Computed values

| crystal | space group | system | method | remark | result | observed |
|---|---|---|---|---|---|---|
| ScInN2 | R-3m | - | LDA | - | volume 11.6 Å³ per atom | - |
| CrNaP2S7 | C2 | +2.4% biaxial strain in (001), no Poisson relaxation | PBE0 | - | largest spin moment on one atom 3.023 μB | - |
| Cu2CaO2 | I4_1/amd | - | LDA+U | - | theoretical band gap 1.85 eV | - |
| Ni5Pt | P2/m | - | PBE | - | lattice constant a 4.390 Å; lattice constant b 2.605 Å; lattice constant c 6.214 Å; density 11.41 g/cm³; mean distance to the nearest neighbour 2.497 Å; β of the conventional cell 90.76 ° | - |
| SiGe | Pmna | - | HSE06 | - | theoretical band gap 1.05 eV | Si0.5Ge0.5 (alloy, amorphous): optical gap = 1.45 eV (film, hydrogenated a-Si,Ge:H, about 50 at.% Ge, glow discharge, Tauc plot) |
| Mo2W | P-3m1 | (0001) biaxial strain, ε = -0.5% | r²SCAN | - | lattice constant a 4.449 Å; lattice constant c 2.749 Å; density 13.24 g/cm³; mean distance to the nearest neighbour 2.725 Å; shortest distance from W to its first shell of neighbours 2.729 Å; longest distance from W to its first shell of neighbours 2.749 Å | - |
| Hf3Se5Te | - | sheet, uniaxial strain εxx = -0.8%, x ∥ shortest lattice vector | PBE | - | mean distance to the nearest neighbour 2.701 Å; height between the outermost atoms 3.421 Å; shortest distance from Se to its first shell of neighbours 2.672 Å; longest distance from Se to its first shell of neighbours 2.685 Å; transverse strain in the plane 0.161 % | - |
| Mo3RuSi8 | Cmmm | uniaxial strain ε = +2% along [010] | PBEsol | - | lattice constant a 6.807 Å; lattice constant b 15.10 Å; lattice constant c 3.516 Å; density 5.638 g/cm³; mean distance to the nearest neighbour 2.479 Å; shortest distance from Si to its first shell of neighbours 2.442 Å | - |
| Pd3Fe2Mn | P4/mmm | - | PBEsol | - | net moment 1.84 μB per atom | - |
| ScAsSe2Te | - | sheet | HSE06 | doubtful | electron affinity 4.91 eV | - |
| ordered InTe0.5Se0.5 | Cm | ordering with Cm symmetry, 56% of pairs unlike | MACE-MPA-0+D3(BJ) (machine-learned potential) | - | energy of formation -0.38 eV per atom | - |
| Mo5Ti3CN7 | Cm | - | PW91 | - | density of states within about 0.4 eV of the Fermi level 0.404 states/eV per atom | - |
| ordered InP0.75As0.25 | R-3m | - | PBE | - | energy of formation -0.02 eV per atom | - |
| Mg2Zn3O5 | Immm | at 4 GPa | PBE | - | lattice constant a 2.902 Å; lattice constant b 4.426 Å; lattice constant c 16.77 Å; density 5.005 g/cm³; mean distance to the nearest neighbour 1.972 Å; mean distance from the Mg site to its 8 nearest neighbours 2.429 Å | - |
| SnAl2PbO6 | R32 | - | SevenNet-l3i5 (machine-learned potential) | - | volume 11.0 Å³ per atom | - |
| CuAgCo | P3m1 | (0001) biaxial strain, ε = -3% | PBEsol | - | volume 12.5 Å³ per atom | - |
| NbTa2N3 | P-6 | - | PW91 | doubtful: it includes the strain energy of another functional's geometry | energy of formation -1.21 eV per atom | - |
| GaTiLa2O6 | P4/mmm | 5 GPa | HSE06 | - | theoretical band gap 0.00 eV | - |
| Tl2As2SnS6 | P-3 | uniaxial strain ε = +1.5% along [0001] | HSE06@PBE | - | theoretical band gap 1.71 eV | unstrained Tl2As2SnS6 (P-3): optical gap = 1.68 eV (at an unstated temperature, by diffuse reflectance) |
| lithium selenide | Fm-3m | 4 GPa | PBE | - | volume 16.4 Å³ per atom | Li2Se (Fm-3m) at ambient pressure: volume = 18.05 Å³/atom (diffraction) |
| AuGd2Si3 | Fmmm | - | PBE+U | - | net moment 0.00 μB per atom | - |
| B3AlP4 | P-4m2 | - | PBEsol | - | elastic constant C33 288.5 GPa; elastic constant C44 112.7 GPa; Poisson's ratio (Hill average) 0.200; Vickers hardness (empirical estimate) 15.88 GPa; longitudinal speed of sound in a polycrystal 9.966 km/s; transverse speed of sound in a polycrystal 6.106 km/s | - |
| BiInCu4 | P-6m2 | 8 GPa | r²SCAN | - | lattice constant a 4.433 Å; lattice constant c 5.431 Å; density 10.38 g/cm³; mean distance to the nearest neighbour 2.528 Å; shortest distance from In to its first shell of neighbours 2.559 Å; longest distance from In to its first shell of neighbours 2.841 Å | - |
| ordered Sn0.5Si0.5O2 | R-3m | 8 GPa | r²SCAN+rVV10 | - | theoretical band gap 4.04 eV | - |
| ordered Mg0.5Cd0.5S0.5Se0.5 | R3m | uniaxial strain ε = -2.4% along [0001] | PET-OMat-S (machine-learned potential) | - | energy relative to the unstrained cell 2.769 meV/atom; uniaxial stress, positive in tension -1.380 GPa | - |
| 2H-NbLiS2 | P6_3/mmc | uniaxial strain ε = -1.2% along [11-20] | PBEsol | - | energy relative to the unstrained cell 1.406 meV/atom; uniaxial stress, positive in tension -2.276 GPa | - |
| Ni3FeSi4 | R3 | - | MACE-MPA-0 (machine-learned potential) | - | shear modulus (Hill average) 92.49 GPa; Young's modulus (Hill average) 241.3 GPa; elastic constant C11 326.2 GPa; elastic constant C12 140.7 GPa; elastic constant C13 150.3 GPa; elastic constant C33 315.7 GPa | - |
| ordered MoS1.5Se0.5 | - | sheet | PBE | doubtful | electron affinity 3.94 eV | - |
| PdMn3 | P-6m2 | - | r²SCAN | doubtful | theoretical band gap 0.00 eV | - |
| Mn3FeSn2O8 | C2/m | - | PBE+U | - | net moment 0.07 μB per atom | - |
| 8H-silicon carbide | - | uniaxial strain ε = +0.8% along [1-100] | PBE | - | theoretical smallest direct gap 2.831 eV | unstrained SiC (3C, F-43m): smallest direct gap = 6.0 eV (298 K) |
| Al2ZnCSi | P3m1 | 3 GPa | r²SCAN | - | density of states within about 0.2 eV of the Fermi level 0.157 states/eV per atom | - |